Simulation summary

Q: What does PBEsol give for gallium phosphide in P-6m2?
A: The electronic DOS in a window of about ±0.2 eV centered on the Fermi energy is 0.401 states/eV per atom and the energy difference ΔE with respect to the R-3m phase is 353.2 meV per atom.

Q: What does rSCAN give for ordered Ge$_{0.5}$Si$_{0.5}$O$_{2}$ in Cmmm (+1.2% strain applied along the [001] axis)?
A: The calculated minimum direct band gap is 3.747 eV.

Q: What does MACE-MPA-0 (machine-learned potential) give for yttrium niobate in P2$_{1}$ (under biaxial strain of -0.8% in the (100) plane)?
A: The V/N is 12 Å3/atom.
In experiments on unstrained YNbO4 (C2/c), the volume is 12.22 Å³/atom (diffraction).

Task: estimate the PBE result for MgCu$_{4}$O$_{5}$ in R-3m.
Answer: net magnetization 0.1 Bohr magnetons per atom

Q: What does LDA give for hexagonal diamond (carbon)?
A: The θ$_{D}$ from elastic constants is 2278 K.
In the lab, C (diamond) shows a Debye temperature of 2230 K (low temperature limit).

Task: estimate the PET-OMat-S (machine-learned potential) result for alpha-silicon nitride (under biaxial strain of -1% in the (0001) plane).
Answer: V/N 11 Å3/atom
Experimentally, unstrained Si3N4 (P31c) has a volume of 10.49 Å³/atom (diffraction).

Task: estimate the PBEsol result for Bi$_{2}$AuCuS$_{4}$ in Pm (under biaxial strain of +1.5% in the (001) plane).
Answer: V/N 23 Å3/atom

Task: estimate the PBEsol result for MnFeAu$_{2}$ in Pmmm.
Answer: electronic DOS in a window of about ±0.4 eV centered on the Fermi energy 0.899 states/eV per atom and maximum local spin moment 3.704 μB

Q: What does GFN1-xTB (tight binding) give for Sn2GeSi in Pmm2 (+1% uniaxial strain along [001])?
A: The V/N is 28 Å3/atom.

Task: estimate the WC result for NaAgO in F-43m.
Answer: ΔE$_{f}$ -0.6 eV/atom

Task: estimate the r2SCAN result for Ga2Al2SiO8 in Cm (+1.5% biaxial strain in the (001) plane).
Answer: V/N 10 Å3/atom

Q: What does r2SCAN give for hcp rhodium?
A: The electronic DOS in a window of about ±0.2 eV centered on the Fermi energy is 1.568 states/eV per atom.